Computed values

| Compound | Symmetry | Case | Theory | Remark | Computed bandgap [eV] | experimental value |
|---|---|---|---|---|---|---|
| quartz (SiO2) | P3_221, No. 154 | under biaxial strain of +1% in the (0001) plane | GW (G0W0 from PBE) | - | 8.8 | unstrained SiO2 (quartz, P3121): band gap = 9.0 eV (approximate) |
| tetragonal SiSnO4 | P-4m2, No. 115 | - | GW (G0W0 from PBE) | - | 2.9 | - |
| tetragonal GeSc2Se2Te2 | I-4m2, No. 119 | - | SCAN | - | 0.4 | - |
| cubic LiF | Fm-3m, No. 225 | at p = 10 GPa | WC | - | 9.8 | LiF (Fm-3m) at ambient pressure: band gap = 13.6 eV (direct, at zone centre) |
| rhombohedral TiTaC2 | R-3m, No. 166 | under biaxial strain of +1% in the (0001) plane | RPBE | - | 0.0 | - |
| wurtzite BN | - | +3% biaxial strain parallel to (0001), zero out-of-plane strain | HSEsol | - | 6.6 | unstrained BN (hexagonal, P63/mmc): band gap = 6.4 eV (approximate) |
| cubic perovskite CaHfO3 | Pm-3m, No. 221 | at p = 6 GPa | GW (G0W0 from LDA) | - | 5.5 | - |
| In3NAs2 | I-4m2 | - | B3LYP | - | 0.0 | - |
| triclinic Ge2Sb2Te5 | P1, No. 1 | P1 ordered phase, 50% dissimilar pairs | PBE | - | 0.4 | Ge2Sb2Te5 (alloy, P-3m1): optical gap = 0.5 eV (optical absorption edge) |
| MoW2Se9 | Cmmm | - | HSE06 | - | 0.0 | - |
| monoclinic V2TaTiC4 | P2/c, No. 13 | under biaxial strain of -1.5% in the (100) plane | r2SCAN | - | 0.0 | - |
| orthorhombic Al3P2As | Imm2, No. 44 | uniaxially strained by -1% along [001] | HSE06@PBE | - | 2.1 | - |
| rhombohedral PbLa2TiO6 | R32, No. 155 | at p = 6 GPa | HSE06 | - | 2.4 | - |
| Ga3AlO6 | R3 | +2.4% uniaxial strain along [1-100] | HSE06@PBE | - | 4.9 | Al0.5Ga1.5O3 (alloy, monoclinic beta, C2/m): band gap = 5.15 eV (film, XPS energy loss onset) |
| trigonal In3GaTe2Se2 | P3m1, No. 156 | uniaxially strained by -1.5% along [1-100] | LDA | doubtful: the gap is so narrow that the bands may be crossed or inverted | 0.1 | - |
| NbSTe | P-6m2 | - | HSEsol | - | 0.0 | - |
| tetragonal Sr2RuSnO6 | I4/m, No. 87 | uniaxially strained by +1.6% along [001] | PBEsol | - | 0.0 | - |
| hexagonal RbC8 | P6/mmm, No. 191 | +3% biaxial strain parallel to (0001), zero out-of-plane strain | PBE | - | 0.0 | unstrained RbC8 (phase not stated): band gap = 0 eV (a metal, no gap) |
| monoclinic Hf2ZrTiO8 | Pm, No. 6 | - | r²SCAN0 | - | 5.7 | - |
| theta-TaN | - | at p = 9 GPa | PBEsol | - | 0.0 | TaN (ε, hexagonal B35) at ambient pressure: band gap = 0 eV (a metal, no gap) |
| hexagonal Ta4NbP5 | P-6m2, No. 187 | - | HSE06 | - | 0.0 | - |
| trigonal InGaAl2N4 | P3m1, No. 156 | under biaxial strain of +1% in the (11-20) plane | PBEsol | - | 0.8 | - |
| rhombohedral FeInO3 | R32, No. 155 | - | HSE06 | not the ground state | 3.2 | - |
| NbCo2 | Fd-3m | on the lattice of MoCo2 | PBEsol | - | 0.0 | unstrained NbCo2 (MgCu2 type, Fd-3m): band gap = 0 eV (a metal, no gap) |